When ZrTe (P-6m2) is measured, the volume is 23.68 Å³/atom (diffraction). LDA gives ZrTe (P4/nmm) a volume of 23.4 Å³/atom.

HSE06 gives YPd2Al3 (P6/mmm, No. 191) (+3% biaxial strain in the (10-10) plane, other dimensions held) a calculated band gap of 0.00 eV.

r2SCAN gives ordered In0.25Ga0.75As0.5Sb0.5 (R3m, No. 160) (+3% biaxial strain in the (11-20) plane) a lattice constant a of 4.326 Å, a lattice constant c of 43.15 Å, a density of 5.235 g/cm³, a mean distance to the nearest neighbour of 2.592 Å, a shortest distance from As to its first shell of neighbours of 2.501 Å and a longest distance from As to its first shell of neighbours of 2.632 Å.

vdW-DF2 predicts that BaSrPdGa (R3m, No. 160) (at 6 GPa) has a density of states within about 0.2 eV of the Fermi level of 0.803 states/eV per atom and a mean Fermi velocity of 2.939 10⁵ m/s.

Experiment gives MgGeO3 (Pbca) an optical gap of 5.68 eV (polycrystal, 295 K, diffuse reflectance). PBEsol predicts that MgGeO3 (magnesium metagermanate) (C2/m, No. 12) has a calculated smallest direct gap of 2.872 eV.

rVV10 gives TlSbS3 (Cmc21) an energy of formation of -0.26 eV/atom.

rMS-RPBEl gives Sc5AlN6 (P2/m, No. 10) (remark: doubtful: it includes the strain energy of another functional's geometry) an energy of formation of -1.64 eV/atom.

PBEsol+D3 gives Li2CaCd2Te4 (C2/m, No. 12) a calculated smallest direct gap of 1.423 eV.

PET-OMat-S (machine-learned potential) predicts that CaMgAsN3 (P2_1, No. 4) has a volume of 13.8 Å³/atom.

PBEsol predicts that BaMgCd (P-6m2, No. 187) (on the lattice of BaMgAg) has a lowest optical phonon at the zone centre (negative if imaginary) of 76.95 cm⁻¹.

HSE06 predicts that Au2As (Fm-3m, No. 225) has a volume of 20.1 Å³/atom.

PBEsol gives CsNaAg2Te2 (P-3m1) (remark: without LO-TO splitting) a top optical phonon of 156 cm-1.

HSE06+BSE predicts that SrZn2F6 (P-31m, No. 162) (+2% uniaxial strain along [1-100]) has a binding energy of the lowest direct exciton of 1.747 eV, an energy of the lowest bright exciton of 5.925 eV and a refractive index at 589 nm with excitons of 1.523.

r2SCAN gives In2GaAlP2As2 (Cm) a highest zone-centre vibration of the computed cell of 419.3 cm⁻¹ and an energy of mixing from In3AlP2As2 and Ga3AlP2As2 in the Cm structure of 23.29 meV/atom.

PET-MAD-S 1.6+D3(BJ) (machine-learned potential) predicts that Mg2CdHg4S7 (R3m) has a volume of 24.6 Å³/atom.

r2SCAN gives CsTlBa2Br6 (R3) a lowest optical phonon at the zone centre (negative if imaginary) of 32.18 cm⁻¹, a mean electronic relative permittivity of 2.808, a long-wavelength refractive index (mean over directions) of 1.676 and a birefringence (extraordinary less ordinary index) of -0.023.

r2SCAN0 predicts that Cu2TlBSe4 (I-4, No. 82) has a calculated band gap of 1.91 eV.

HSE06 gives AgY2ScC (P4/mmm, No. 123) a density of states within about 0.2 eV of the Fermi level of 0.855 states/eV per atom.

HSE06 gives Li2HgBr2I2 (P1, No. 1) a density of 4.373 g/cm³, a mean distance to the nearest neighbour of 2.615 Å, a lattice constant a of 6.085 Å, a lattice constant b of 6.204 Å, a lattice constant c of 7.551 Å and a mean distance from the Li site to its 4 nearest neighbours of 2.666 Å.

r2SCAN gives Na2CdSnSe2S2 (C2, No. 5) a volume of 28.5 Å³/atom.

PBEsol gives ordered CuIn0.5Ga0.5S2 (I-4, No. 82) (+5.4% shear strain between [001] and [110]) (remark: without LO-TO splitting) a top optical phonon of 343 cm-1.

r2SCANh predicts that CdZn5S4Te2 (P3m1) has a calculated band gap of 1.21 eV.

PET-OMat-S (machine-learned potential) predicts that LuTiAl6 (P-6m2) has a volume of 17.2 Å³/atom.

PBEsol predicts that CdSiSb2 (I-42d, No. 122) has an elastic constant C33 of 68.28 GPa, an elastic constant C44 of 32.63 GPa, a Poisson's ratio (Hill average) of 0.295, a longitudinal speed of sound in a polycrystal of 3.949 km/s, a transverse speed of sound in a polycrystal of 2.128 km/s and an elastic Debye temperature of 228.3 K.